Calculated properties

We ran PBEsol on the (100) surface of Ba2Pt2In [C2/c] (10.1 Å film) and found that its surface energy σ is 0.67 J m-2. We ran r2SCAN on Ru(Ta) (site 2 of 2) in 4H(b)-TaSe2 (1 of 12 replaced) (remark: doubtful: it includes the strain energy of another functional's geometry) and found that its substitutional energy is 0.81 eV. We ran optB88-vdW on the (100) surface of Ni7Zn3 [C2/m] (12.4 Å film) (remark: doubtful: it includes the strain energy of another functional's geometry) and found that its surface energy σ is 2.37 J m-2. When a neutral Y-on-Sc antisite (site 2 of 2) in YSc3Al2N6 [P2/m] (24-atom cell, from the pure elements) is calculated with AM05 (remark: doubtful: it includes the strain energy of another functional's geometry), the formation enthalpy is 0.52 eV. When WCo3 [Pmmn] is calculated with r2SCAN, the formation energy from the elements is 0.09 eV per atom. We ran optB86b-vdW on the (100) surface of GaAl2As3 [Pmn21] (6.0 Å film) and found that its E_vac − E_CBM is 5.04 eV. When a neutral Co vacancy in WRuCo2 [P4/mmm] (32-atom cell, from the pure elements) is calculated with r2SCAN+rVV10, the formation enthalpy is 2.42 eV. When Ir(Pb) in massicot (PbO) (1 of 16 replaced) is calculated with HSE06, the theoretical maximum bandgap in the neighbourhood of the Fermi energy is 1.671 eV, the theoretical gap between the highest occupied and lowest unoccupied levels is 1.671 eV, the total magnetization of the cell is 1 μ_B and the maximum local spin moment is 0.579 μ_B. When undoped PbO (Pbcm) is measured, the band gap is 2.7 eV (at an unstated temperature). When ordered Sc3AsSe1.5S0.5 [C2] is calculated with r2SCAN, the volume is 20.0 Å³/atom. We ran r2SCAN+rVV10 on neutral V(Se) (site 1 of 2) in NbWS3Se [P3m1] (48 atoms per supercell) and found that its mean radial shift ⟨Δr⟩ of the defect's first neighbours (negative if inward) is -0.051 Å and its largest displacement magnitude among host-lattice atoms is 0.066 Å. When neutral V(N) (next to 2 Al and 3 Mg) in Mg3InAlN4 [Cc] (relative to the pure elements, supercell of 36 atoms) is calculated with PBEsol, the formation enthalpy is 4.28 eV. We ran HSE06 on BaAuSn(11-20) surface [P6_3/mmc] (film thickness 4.7 Å) (remark: doubtful: it includes the strain energy of another functional's geometry) and found that its surface energy σ is 0.63 J m-2.